{"compound": "SnCu₂Te₃", "space_group": "#8", "system": "Imm2 ordered phase", "method": "EV93", "computed band gap [eV]": 0.00}
{"compound": "TiZr₃Se₂Te₆", "space_group": "#10", "method": "HSE06+D3(BJ)", "computed band gap [eV]": 0.00}
{"compound": "BiSn₄Ag₂Ni₆Sb", "space_group": "#1", "method": "HSE06", "computed band gap [eV]": 0.00}
{"compound": "Cs₂CeCl₆ (cesium hexachlorocerate(IV))", "space_group": "#225", "method": "PBEsol0", "computed band gap [eV]": 4.36}
{"compound": "C2H10N2O5", "space_group": "P21212", "system": "+2.4% biaxial strain in the (100) plane", "method": "HSE06+D3", "computed band gap [eV]": 5.15}
{"compound": "Cu₂Ag₂EuBaGe₄", "space_group": "#21", "system": "ε_[001] = -1%, uniaxial", "method": "HISS", "computed band gap [eV]": 0.00}
{"compound": "Co₃V", "space_group": "#221", "system": "ε_biax = +0.8% in the (001) plane", "method": "TM", "computed band gap [eV]": 0.00}
{"compound": "Zr₂Mn₂CGe₂", "space_group": "#139", "method": "PBEsol", "computed band gap [eV]": 0.00}
{"compound": "Ir₃MoSi₅", "space_group": "#156", "method": "HSE06", "computed band gap [eV]": 0.00}
{"compound": "YSb (yttrium antimonide)", "space_group": "#123", "method": "PBEsol", "computed band gap [eV]": 0.00}
{"compound": "Sn₈PtNi", "space_group": "#21", "method": "HSE06", "computed band gap [eV]": 0.00}
{"compound": "Cu₄AgPt₃", "space_group": "#25", "system": "under uniaxial strain of -3% in the [010] direction, other dimensions fixed", "method": "r²SCAN+D3(BJ)-ATM", "computed band gap [eV]": 0.00}
{"compound": "CoWZrSi₂", "space_group": "#119", "system": "ε_biax = +3% in the (001) plane", "method": "PBEsol", "computed band gap [eV]": 0.00}
{"compound": "RhPdO2", "space_group": "R-3m", "system": "-0.8% uniaxial strain along [0001]", "method": "r²SCAN", "computed band gap [eV]": 0.00, "expt.": "unstrained RhPdO2 (R-3m): band gap 0 eV (metallic, no gap)"}
{"compound": "GaIr", "space_group": "#14", "method": "HSE12s", "computed band gap [eV]": 0.00}
{"compound": "AlSrB₂O₆", "space_group": "#148", "system": "at 2 GPa", "method": "PBEsol", "computed band gap [eV]": 0.00}